DFT results

Sb<sub>2</sub>Te<sub>3</sub>, two-dimensional crystal, in-plane ε<sub>xx</sub> = ε<sub>yy</sub> = -1% / LDA / calculated E<sub>gap</sub> 0.71 eV
rhombohedral BaTiO3 (R3m), -3.6% uniaxial strain along [1-100], other dimensions held / GLLB-SC / calculated E<sub>gap</sub> 4.39 eV; vs measured: unstrained BaTiO3 (perovskite, P4mm): band gap 3.3 eV (approximate)
ordered MoS<sub>1.5</sub>Se<sub>0.5</sub> (P3m1, no. 156), +1.5% (0001) biaxial strain / GW (G0W0 from LDA) (remark: doubtful) / calculated E<sub>gap</sub> 1.86 eV; vs measured: MoS1.5Se0.5 (alloy, P63/mmc): optical gap 1.79 eV (1 layer, photoluminescence)
ZnGeO<sub>2</sub> (Cmc2<sub>1</sub>, no. 36) / PBEsol / calculated E<sub>gap</sub> 1.31 eV
HgZn5S6 (P3m1) / HSE06+D3(BJ) / calculated E<sub>gap</sub> 2.08 eV
Ga3AlN2P2 (Cm) / PBEsol / calculated E<sub>gap</sub> 0.26 eV
ordered Ta<sub>0.5</sub>Nb<sub>0.5</sub>Si<sub>0.75</sub>Ge<sub>0.25</sub> (Pm, no. 6) / PBEsol+SOC / calculated E<sub>gap</sub> 0.00 eV
cubic antiperovskite Ca<sub>3</sub>SbN, uniaxial ε_[110] = +2%, ε<sub>⊥</sub> = 0 / GW (G0W0 from PBE) / calculated E<sub>gap</sub> 0.82 eV
Ti<sub>2</sub>Si<sub>3</sub>C<sub>5</sub> (P3m1, no. 156), uniaxial ε_[0001] = +1%, ε<sub>⊥</sub> = 0 / HSE06 / calculated E<sub>gap</sub> 1.89 eV
ordered ScGa<sub>0.5</sub>Al<sub>0.5</sub>O<sub>3</sub> (P-6m2, no. 187) / LDA / calculated E<sub>gap</sub> 3.10 eV
tetragonal PtS / GW (G0W0 from PBE) / calculated E<sub>gap</sub> 1.12 eV; vs measured: optical gap 0.8 eV (300 K, direct)
Li (P6<sub>3</sub>/mmc, no. 194) / LAK / calculated E<sub>gap</sub> 0.00 eV; vs measured: Li (bcc, Im-3m): band gap 0 eV (a metal, no gap)
Mg3SnSe2Te2 (Pmmm), +0.75% uniaxial strain along [001] / PBEsol / calculated E<sub>gap</sub> 0.00 eV
WO2, sheet / PBE / calculated E<sub>gap</sub> 1.38 eV
ordered Sn<sub>0.5</sub>Ge<sub>0.5</sub>TiO<sub>4</sub> (P3, no. 143) / HSEsol / calculated E<sub>gap</sub> 5.39 eV
ordered In<sub>0.25</sub>Al<sub>0.75</sub>N (Pm, no. 6), (001) plane strained biaxially by +4.5%, remaining dimensions unchanged / HSE06@PBE / calculated E<sub>gap</sub> 2.73 eV
W<sub>2</sub>SO<sub>9</sub> (Cmmm, no. 65), pressure: 6 GPa / BLYP / calculated E<sub>gap</sub> 0.00 eV
CoP<sub>6</sub>Te<sub>2</sub> (P-62m, no. 189) / PBEsol / calculated E<sub>gap</sub> 0.00 eV
PbSiC<sub>2</sub> (I-42d, no. 122) / GW (G0W0 from PBE) / calculated E<sub>gap</sub> 1.65 eV
Ge3Si3N8 (R3) / PBE0@PBE / calculated E<sub>gap</sub> 5.06 eV
wurtzite CuCl (P63mc) / PBEsol / calculated E<sub>gap</sub> 0.56 eV; vs measured: CuCl (F-43m): band gap 3.4 eV (direct)
InAlP2 (P3m1), +1% biaxial strain in the (11-20) plane / PBE / calculated E<sub>gap</sub> 1.38 eV; vs measured: In0.5Al0.5P (zincblende random alloy, F-43m): smallest direct gap 2.6 eV (film, low-temperature optical absorption)
BaAlGeH (P3m1, no. 156) / HSE06 / calculated E<sub>gap</sub> 1.25 eV
ordered Sc<sub>0.5</sub>In<sub>0.5</sub>N (P4/mmm, no. 123), under uniaxial strain of -1% in the [100] direction / GW (G0W0 from PBEsol) / calculated E<sub>gap</sub> 1.10 eV
CuInO2 (P63/mmc), on the lattice of CuGaO2 / HSE06 / calculated E<sub>gap</sub> 2.38 eV
zinc-blende AlP (F-43m) / optB88-vdW / calculated E<sub>gap</sub> 1.85 eV; vs measured: band gap 2.45 eV (300 K)
Ga<sub>2</sub>S<sub>3</sub> (Imm2, no. 44), pressure: 6 GPa / HSE06@PBE / calculated E<sub>gap</sub> 2.60 eV; vs measured: Ga2S3 (monoclinic, Cc) at ambient pressure: band gap 3.05 eV (single crystal, 300 K, thermoreflectance)
HInO<sub>2</sub> (Pmn2<sub>1</sub>, no. 31) / GW (G0W0 from PBE) / calculated E<sub>gap</sub> 3.02 eV; vs measured: optical gap 3.7 eV (at an unstated temperature, by diffuse reflectance, on a powder)
In2GaAlO6 (R3) / GW (G0W0 from PBEsol) / calculated E<sub>gap</sub> 3.80 eV
cubic RbCdF<sub>3</sub> / GW (G0W0 from PBE) / calculated E<sub>gap</sub> 6.06 eV
ordered In<sub>1.5</sub>Al<sub>1.5</sub>N<sub>2</sub>Sb (P3m1, no. 156) / LDA / calculated E<sub>gap</sub> 0.00 eV
Cs<sub>3</sub>NbO<sub>8</sub> (I-42m, no. 121) / HSE06@PBE / calculated E<sub>gap</sub> 5.10 eV